{"formula": "antiperovskite La3NSn", "xc": "r²SCAN+rVV10", "V/N [Å^3/atom]": 26.4}
{"formula": "Fe13Ge2", "sg": "C2/m", "case": "(31-3) surface", "xc": "r2SCAN", "WF [eV]": 4.69}
{"formula": "SbSiTe3", "sg": "R-3, rhombohedral", "xc": "Meep, on r²SCAN with the gap of HSE06", "metalens zone efficiency at 365 nm [%]": 16.4}
{"formula": "CaTeO4", "sg": "Pbcn", "xc": "r²SCANh", "calculated min. direct gap [eV]": 4.25, "calculated band gap with SOC [eV]": 4.25, "ρ_calc [g cm⁻³]": 4.67, "formation energy ΔEcp relative to the most competing phases [meV atom⁻¹]": -48}
{"formula": "strontium borophosphate (SrBPO5)", "sg": "P3_121, trigonal", "xc": "HSE06", "calculated min. direct gap [eV]": 7.43}
{"formula": "Al2InPd5", "sg": "I4/mmm, tetragonal", "xc": "r2SCAN", "hyperbolic window width ΔE [eV]": 0.00, "CIELAB chroma C*ab": 11.8, "lightness L*": 81, "redness (a*)": 0.00, "CIELAB b*": 12, "lowest of the three principal plasma energies [eV]": 5.75}
{"formula": "NbNi8", "sg": "I4/mmm, tetragonal", "xc": "r²SCAN+rVV10, for the best-conducting or the mean polarisation", "remark": "above a zero of ε1 at 1.08 eV that is too damped to count", "lowest plasmon energy for the electric field along the most conductive direction or averaged over directions [eV]": 12.68}
{"formula": "calcium-ferrite-type CaCr2O4", "xc": "r2SCAN", "net magnetization [μ_B/atom]": 0.00}
{"formula": "La2SiO5", "sg": "P21/c", "xc": "Boltzmann equation in the hybrid HSE06", "wave-like tunneling fraction of κL at 300 K from the Boltzmann transport equation with HSE06 [%]": 16.30, "κL,max/κL,min at 300 K (HSE06, BTE)": 1.36, "smallest eigenvalue of κ_lat (HSE06, phonon BTE, T = 300 K) [W m-1 K-1]": 2.54, "mean ratio of phonon linewidth to phonon frequency at 300 K from the Boltzmann equation with HSE06 force constants [%]": 2.64, "average lattice thermal conductivity at 300 K (HSE06) [W m-1 K-1]": 2.98}
{"formula": "B2 caesium auride", "case": "compare: structure", "measured": "volume = 38.60 Å³/atom (293 K, diffraction)", "xc": "LDA", "volume V calculated within the local density approximation (LDA) [Å^3/atom]": 32.93, "LDA-calculated formation enthalpy ΔHf at 0 K [eV per atom]": -0.188}
{"formula": "Nb2O4Sr", "sg": "Pbcm, orthorhombic", "xc": "r²SCAN+rVV10", "V/N [Å^3/atom]": 13.3}
{"formula": "pyrite-type MgSe2", "xc": "HSE06", "calculated min. direct gap [eV]": 2.92, "ρ_calc [g cm⁻³]": 4.49, "formation energy ΔEcp relative to the most competing phases [meV atom⁻¹]": -15}